First-principles data

With PBE, we obtain for trigonal MgCaZnO₃ in #156 (remark: doubtful: it includes the strain energy of another functional's geometry) a formation energy of -2.21 eV/atom.
With PET-OMat-S (machine-learned potential), we obtain for triclinic Mo₆PbSe₄S₄ in #2 a formation energy of -0.62 eV/atom.
Calculations on trigonal WVN₂ in #156 with r2SCAN yield a volume of 11.2 Å³/atom.
Calculations on orthorhombic GeF₂ in #62 (+3% [010] uniaxial strain) with LDA yield an electron effective mass of 1.03 m_e.
Calculations on B1 PbSe with PBEsol yield a volume of 28.4 Å³/atom. When it is measured, the volume is 28.67 Å³/atom (298 K, diffraction).
With Stillinger-Weber (force field), we obtain for a 2D form of ordered WSe₀.₅Te₁.₅ (uniaxially strained in-plane by +0.75%, normal to a shortest lattice vector) a lowest optical phonon at the zone centre (negative if imaginary) of 91.18 cm⁻¹.
With PBE, we obtain for rhombohedral TiO₂ in #155 (lattice parameters set to SnO₂ values) a lowest optical phonon at the zone centre (negative if imaginary) of 114.0 cm⁻¹, a mean electronic relative permittivity of 3.035, a long-wavelength refractive index (mean over directions) of 1.742 and a birefringence (extraordinary less ordinary index) of 0.054. Experimentally, unstrained TiO2 (phase not stated) has a refractive index of 2.71 (polymorph) and a size of the birefringence of 0.287 (single crystal). Experimentally, unstrained TiO2 (rutile, P42/mnm) has an electronic permittivity of 7.37 (weighted mean over directions).
With GW (G0W0 from PBE), we obtain for hexagonal ordered W₀.₅Mo₀.₅Se₂ in #187 (remark: doubtful) a calculated smallest direct gap of 2.508 eV. When W0.5Mo0.5Se2 (alloy, P63/mmc) is measured, the smallest direct gap is 1.56 eV (optical absorption at room temperature).
With PET-MAD-S 1.6 (machine-learned potential), we obtain for rhombohedral AgInCl₂ in #166 a bulk modulus of 33 GPa.
With PBEsol, we obtain for hexagonal ScTaNO in #187 a volume of 10.7 Å³/atom.
With r2SCAN, we obtain for cubic Ag₃Pt in #221 (biaxial ε∥ = +0.75%, (001) plane) a density of states within about 0.2 eV of the Fermi level of 0.256 states/eV per atom, a mean Fermi velocity of 9.428 10⁵ m/s, an energy relative to the unstrained cell of 0.304 meV/atom and a mean in-plane stress, positive in tension of 0.542 GPa.
Calculations on WMo2ReSe8 in P-6m2 (+2% biaxial strain in the (0001) plane) with LDA (remark: doubtful) yield a spin polarisation near the Fermi level of 13.34 %.
Calculations on trigonal ordered In₀.₅Sc₀.₅N in #156 with B3LYP yield a calculated band gap of 2.94 eV.
With LDA, we obtain for a 2D form of HfSSe (under an in-plane biaxial strain of -1%) (remark: without LO-TO splitting) a highest zone-center phonon of 321 cm-1.
Calculations on orthorhombic GaAl₆PAs₆ in #44 (+4.5% shear, axes [010] and [100]) with GFN1-xTB (tight binding) yield an energy relative to the unstrained cell of 2.687 meV/atom and a shear stress of 0.876 GPa.
With PBE+D3(BJ), we obtain for monoclinic TiPtTe₄ in #10 a density of states within about 0.2 eV of the Fermi level of 0.585 states/eV per atom, a spin polarisation near the Fermi level of 19.98 % and a largest spin moment on one atom of 0.188 μB.
With rev-vdW-DF2, we obtain for orthorhombic FeSe in #67 a volume of 18.3 Å³/atom. As measured, FeSe (P4/nmm) has a volume of 19.66 Å³/atom (295 K, diffraction).
With SevenNet-0 (machine-learned potential), we obtain for orthorhombic ordered Zr₀.₇₅Ti₀.₂₅Se₂ in #25 (remark: doubtful: it relaxed to a cell whose proportions differ from the given one's by over 8%) a volume of 30.3 Å³/atom.
Calculations on YIn3 in Fm-3m (at 3 GPa) with r2SCAN yield a lattice constant a of 7.347 Å, a density of 7.259 g/cm³, a mean distance to the nearest neighbour of 3.181 Å and a mean distance from the In site to its 8 nearest neighbours of 3.181 Å.
With PBE, we obtain for wurtzite MgO in #186 (+3.38% shear, axes [11̄00] and [112̄0]) a calculated band gap of 3.51 eV. As measured, unstrained MgO (cubic, Fm-3m) has a band gap of 7.5 eV.
With PBE+U, we obtain for tetragonal K₃MgCo₂F₉ in #123 a formation energy of -2.95 eV/atom.
With r2SCAN, we obtain for monoclinic MoCrC₂Te₂ in #10 a density of states within about 0.2 eV of the Fermi level of 0.397 states/eV per atom.
With SevenNet-l3i5 (machine-learned potential), we obtain for trigonal TaNbC in #156 (biaxial ε∥ = -1.5%, (112̄0) plane) an energy relative to the unstrained cell of 8.724 meV/atom and a mean in-plane stress, positive in tension of -6.638 GPa.
With PBEsol, we obtain for tetragonal ZrMoO₅ in #107 (at 4 GPa) a change in volume of -3.130 %.